[DFT (r2SCAN)] tetragonal LaIrP (I41md), -2.25% biaxial strain in the (110) plane: mean atomic volume = 20.2 Å³/atom
[DFT-PBEsol] NbVO5 (Cm): mean atomic volume = 13.0 Å³/atom
[DFT-PBEsol] AlB2-type yttrium diboride (P6/mmm), -1.5% uniaxial strain along [1-100]: mean atomic volume = 11.7 Å³/atom [observed: unstrained YB2 (P6/mmm): volume 12.12 Å³/atom (diffraction)]
[r2SCAN+D3(BJ)] orthorhombic Al3As2Sb (Imm2), -1% biaxial strain in the (001) plane: mean atomic volume = 24.3 Å³/atom
[PET-MAD-S 1.6 (machine-learned potential)] zinc-blende tin carbide (F-43m), +0.8% uniaxial strain along [110]: mean atomic volume = 16.2 Å³/atom
[PBE+D3(BJ)] trigonal Ga4SeS3 (P3m1), at 4 GPa: mean atomic volume = 20.3 Å³/atom
[PBE+U] triclinic Na2Co3TaO8 (P1): mean atomic volume = 12.0 Å³/atom
[DFT-PBE] orthorhombic NbW2Mo (Imm2): mean atomic volume = 16.4 Å³/atom
[DFT-PBEsol] SnSiO4 (P21), -1.5% biaxial strain in the (010) plane: mean atomic volume = 14.3 Å³/atom
[DFT-PBE] NaAg (Fd-3m): mean atomic volume = 21.8 Å³/atom
[PET-OMat-S (machine-learned potential)] orthorhombic CdMnZnS3 (Imm2) (remark: not the ground state): mean atomic volume = 22.7 Å³/atom
[DFT-PBE] hexagonal Zr2Mn3Fe9As7 (P-6): mean atomic volume = 13.5 Å³/atom
[rVV10] hexagonal NbSnS4 (P-6m2): mean atomic volume = 21.5 Å³/atom
[DFT-PBEsol] orthorhombic CrW2CN2 (Amm2): mean atomic volume = 9.5 Å³/atom
[PET-OMat-S (machine-learned potential)] rhombohedral Cd4HgTe5 (R3m), -0.8% biaxial strain in the (0001) plane: mean atomic volume = 36.1 Å³/atom
[DFT-PBE] cubic Ga4SbAs3 (P-43m): mean atomic volume = 25.3 Å³/atom
[vdW-DF-cx] monoclinic Ba4ICl7 (Pm): mean atomic volume = 30.3 Å³/atom
[SevenNet-0 (machine-learned potential)] NaCl-type terbium arsenide, -0.75% biaxial strain in the (001) plane: mean atomic volume = 24.8 Å³/atom [observed: unstrained TbAs (Fm-3m): volume 24.69 Å³/atom (diffraction)]
[DFT (LDA)] PbBr2 (Cmce), +1% biaxial strain in the (001) plane: mean atomic volume = 33.3 Å³/atom [observed: unstrained PbBr2 (Pnma): volume 30.34 Å³/atom (diffraction)]
[PET-OMat-S (machine-learned potential)] rhombohedral Bi2FeAlO6 (R3), +1% biaxial strain in the (0001) plane (remark: not the ground state): mean atomic volume = 12.3 Å³/atom
[PBE+D3(BJ)] monoclinic zirconium triselenide (ZrSe3) (P21/m), -1% uniaxial strain along [010]: mean atomic volume = 22.8 Å³/atom [observed: unstrained ZrSe3 (P21/m): volume 23.89 Å³/atom (diffraction)]
[DFT-PBE] trigonal Mg2Cd2HgSe5 (P3m1), +1.5% biaxial strain in the (11-20) plane: mean atomic volume = 29.3 Å³/atom
[SevenNet-0+D3(BJ) (machine-learned potential)] β-gallia (C2/m), +3% uniaxial strain along [010]: mean atomic volume = 10.9 Å³/atom [observed: unstrained Ga2O3 (C2/m): volume 10.44 Å³/atom (273 K, diffraction)]
[SevenNet-l3i5 (machine-learned potential)] cubic RbCuSe (F-43m): mean atomic volume = 28.9 Å³/atom
[PET-OMat-S (machine-learned potential)] orthorhombic MnFeRuNi5 (Pmm2): mean atomic volume = 11.5 Å³/atom
[PBE+D3(BJ)] hexagonal TaWSe4 (P-6m2), +1% uniaxial strain along [11-20]: mean atomic volume = 20.7 Å³/atom
[PET-MAD-S 1.6 (machine-learned potential)] cubic Mg4ZrN4 (P-43m): mean atomic volume = 13.1 Å³/atom
[DFT-PBEsol] orthorhombic Mg3ZnO4 (Cmmm): mean atomic volume = 9.4 Å³/atom
[DFT (LDA)] α-tantalum hemicarbide, -1.2% biaxial strain in the (0001) plane: mean atomic volume = 13.1 Å³/atom [observed: unstrained Ta2C (P-3m1): volume 13.77 Å³/atom (293 K, diffraction)]
[PET-OMAD-S (machine-learned potential)] monoclinic Ge11Si (Cm): mean atomic volume = 22.5 Å³/atom
[DFT (r2SCAN)] InAlO3 (R32), +2.25% uniaxial strain along [0001]: mean atomic volume = 10.7 Å³/atom
[PBEsol+U] rhombohedral ScBi2FeO6 (R3), -1% biaxial strain in the (0001) plane: mean atomic volume = 12.8 Å³/atom